Computed values

CeYCo$_6$B$_4$ (P6/mmm) by r2SCAN → volume 10.8 Å³/atom
SnGeSi$_2$O$_8$ (Immm) by LAK → volume 9.3 Å³/atom
VN (vanadium nitride) (P6$_3$/mmc), -1% biaxial strain in the (0001) plane by GFN1-xTB (tight binding) → volume 7.6 Å³/atom [measured: unstrained VN (Fm-3m): volume 8.79 Å³/atom (diffraction)]
wurtzite cadmium telluride by bond-order (force field) → volume 34.1 Å³/atom [measured: CdTe (F-43m): volume 34.01 Å³/atom (diffraction)]
TaW3S7Se (P3m1) by PBE+D3(BJ) → volume 18.0 Å³/atom
cubic aluminum phosphide by PBE+D3 → volume 20.5 Å³/atom
LiLaTi$_2$O$_6$ (I$\bar{4}$2m), at 9 GPa by PET-OMAD-S (machine-learned potential) → volume 10.6 Å³/atom
Ti2AlN3 (P63mc) by PBE → volume 11.7 Å³/atom
In$_5$GaN$_6$ (P3m1), +1% uniaxial strain along [0001] by LDA → volume 14.7 Å³/atom
ordered In$_{0.75}$Al$_{0.25}$P (Pmm2) by PET-OMat-S (machine-learned potential) → volume 24.9 Å³/atom
L10 PtFe (P4/mmm) by PBEsol → volume 13.5 Å³/atom [measured: volume 13.70 Å³/atom (diffraction)]
TaNbAsP (Imm2), -3.6% biaxial strain in the (010) plane by SCAN → volume 15.8 Å³/atom
Hf$_2$CN (P4/mmm) by PBEsol → volume 11.8 Å³/atom
CoNiGeSi (Pmm2), -2% biaxial strain in the (100) plane by r2SCAN → volume 11.8 Å³/atom
ordered In$_{0.5}$Al$_{0.5}$N (P3m1) by LDA → volume 12.6 Å³/atom
rhombohedral Al4C3 (R-3m), +2% uniaxial strain along [0001] by PBEsol → volume 11.7 Å³/atom [measured: unstrained Al4C3 (R-3m): volume 11.42 Å³/atom (diffraction)]
K$_{14}$Co$_2$O$_9$ (P$\bar{3}$) by PBE+U → volume 21.0 Å³/atom
Cs2SnBrClI4 (I4mm) by r2SCAN+D3(BJ) → volume 41.0 Å³/atom
Y$_2$PbSnO$_6$ (R32) by MACE-MPA-0+D3(BJ) (machine-learned potential) → volume 15.4 Å³/atom
PtAs$_2$ (platinum diarsenide) (Pa$\bar{3}$) by SevenNet-l3i5 (machine-learned potential) → volume 18.6 Å³/atom [measured: volume 17.71 Å³/atom (diffraction)]
SmCo2Al3 (P6/mmm), +0.5% biaxial strain in the (0001) plane by SevenNet-l3i5 (machine-learned potential) → volume 16.2 Å³/atom
KZnP (P6$_3$/mmc) by PET-OMat-S+D3(BJ) (machine-learned potential) → volume 23.8 Å³/atom [measured: volume 24.48 Å³/atom (diffraction)]
half-Heusler titanium cobalt antimonide, -2% biaxial strain in the (111) plane by PBE → volume 16.8 Å³/atom
GaAlAs2 (P3m1) by PBEsol → volume 23.0 Å³/atom
InGaAl2P4 (Pm), Pm order with 62% unlike pairs by LDA → volume 21.1 Å³/atom
RuNiSi$_4$ (R$\bar{3}$m) by PBE → volume 14.3 Å³/atom
Ba$_2$RuNbO$_6$ (P4/mmm), +2% uniaxial strain along [110] by CHGNet 0.3.0 (machine-learned potential) → volume 14.1 Å³/atom
MgCd$_2$SnO$_4$ (Amm2) by r2SCAN+D3(BJ) → volume 14.8 Å³/atom
Mg$_6$CuSn (Amm2) by CHGNet 0.3.0 (machine-learned potential) → volume 21.3 Å³/atom
ordered Cd$_{0.5}$Zn$_{0.5}$S (R3m) by PET-MAD-S 1.6 (machine-learned potential) → volume 22.4 Å³/atom
litharge (lead(II) oxide) by PBE+D3(BJ) → volume 20.3 Å³/atom [measured: volume 19.64 Å³/atom (2 K, diffraction)]
Cd2AsCl (R-3m) by PBE → volume 24.6 Å³/atom